{"formula": "CsAcTeSe", "sg": "R3m, #160", "xc": "rev-vdW-DF2", "volume [Å3/atom]": 41.6}
{"formula": "face-centered cubic Au", "experimental value": "volume = 16.96 Å³/atom (diffraction)", "xc": "LDA", "volume [Å3/atom]": 16.8}
{"formula": "GeTe₂", "sg": "I4̄2d, #122", "xc": "optB88-vdW", "volume [Å3/atom]": 33.9}
{"formula": "PtCuGa4", "sg": "P4/mmm", "xc": "PBEsol", "volume [Å3/atom]": 16.6}
{"formula": "AlBN₂", "sg": "R3m, #160", "case": "-0.75% strain applied along the [0001] axis", "xc": "PBEsol", "volume [Å3/atom]": 8.1}
{"formula": "Hf₂S", "sg": "P6₃/mmc, #194", "case": "ε_biax = +2.4% in the (101̄0) plane", "xc": "r²SCAN", "volume [Å3/atom]": 19.9}
{"formula": "Ga₃PAs₂", "sg": "Imm2, #44", "xc": "PET-OMAD-S (machine-learned potential)", "volume [Å3/atom]": 21.8}
{"formula": "Au₅SiP", "sg": "P4/mmm, #123", "xc": "r²SCAN", "volume [Å3/atom]": 17.8}
{"formula": "2H-MoTe2", "sg": "P63/mmc", "experimental value": "volume = 24.96 Å³/atom (diffraction)", "xc": "rVV10", "volume [Å3/atom]": 26.6}
{"formula": "Re₃Sn", "sg": "Pm3̄n, #223", "xc": "LAK", "volume [Å3/atom]": 16.4}
{"formula": "Li₄CdN₂", "sg": "R3̄m, #166", "xc": "PET-OMAD-S (machine-learned potential)", "volume [Å3/atom]": 10.8}
{"formula": "r-BN", "sg": "R3m, #160", "experimental value": "BN (F-43m): volume = 5.91 Å³/atom (diffraction)", "xc": "rev-vdW-DF2", "volume [Å3/atom]": 8.9}
{"formula": "CrMn2Ni", "sg": "P4/mmm", "case": "+1.5% uniaxial strain along [100]", "xc": "PBEsol", "remark": "doubtful", "volume [Å3/atom]": 11.4}
{"formula": "Ta2Pd", "sg": "I4/mmm", "xc": "PBEsol", "volume [Å3/atom]": 16.5}
{"formula": "TiMo", "sg": "Amm2, #38", "xc": "SevenNet-0 (machine-learned potential)", "volume [Å3/atom]": 16.1}
{"formula": "CdGa₄Bi₄Se", "sg": "R3m, #160", "xc": "PBEsol", "volume [Å3/atom]": 31.0}
{"formula": "Ce₂O₂Se", "sg": "P3̄m1, #164", "xc": "r²SCAN", "volume [Å3/atom]": 19.7}
{"formula": "Mg₂Zn₃Al", "sg": "R3̄m, #166", "case": "ε_biax = +1.6% in the (0001) plane", "xc": "PBEsol", "volume [Å3/atom]": 16.9}
{"formula": "MnCo2Al", "sg": "Fm-3m", "case": "+1.2% biaxial strain in the (111) plane", "xc": "AM05", "volume [Å3/atom]": 11.3}
{"formula": "MgTiRhIn", "sg": "F4̄3m, #216", "xc": "PBEsol", "volume [Å3/atom]": 16.3}
{"formula": "Hf₂SSeTe₂", "sg": "Pm, #6", "xc": "HSE06+D3(BJ)", "volume [Å3/atom]": 25.4}
{"formula": "V₅Pt", "sg": "Cmmm, #65", "xc": "PBEsol", "volume [Å3/atom]": 13.1}
{"formula": "SrZn3Si", "sg": "I4mm", "xc": "HISS", "volume [Å3/atom]": 19.6}
{"formula": "Hf₅Co", "sg": "P4/mmm, #123", "xc": "PET-OMat-S (machine-learned potential)", "volume [Å3/atom]": 20.0}
{"formula": "Cd₂SeTe", "sg": "R3m, #160", "xc": "LDA", "volume [Å3/atom]": 30.1}
{"formula": "Hf₃ZrC₂N₂", "sg": "P4mm, #99", "xc": "HSE06", "volume [Å3/atom]": 12.1}
{"formula": "W₃Ta₂Mo₇", "sg": "Immm, #71", "xc": "r²SCAN", "volume [Å3/atom]": 16.0}
{"formula": "WVSi₂C₄", "sg": "P3m1, #156", "xc": "r²SCAN", "volume [Å3/atom]": 11.2}
{"formula": "NbNi₂Ag", "sg": "P4/mmm, #123", "xc": "MACE-MPA-0 (machine-learned potential)", "volume [Å3/atom]": 14.7}
{"formula": "AsSeCl", "sg": "P2₁/m, #11", "xc": "rVV10", "volume [Å3/atom]": 25.2}
{"formula": "CaMgSe₂", "sg": "P4/mmm, #123", "xc": "PBEsol+D3", "volume [Å3/atom]": 22.6}
{"formula": "Ba₂Mg₃CdGe₄", "sg": "C222, #21", "xc": "PBEsol", "volume [Å3/atom]": 24.1}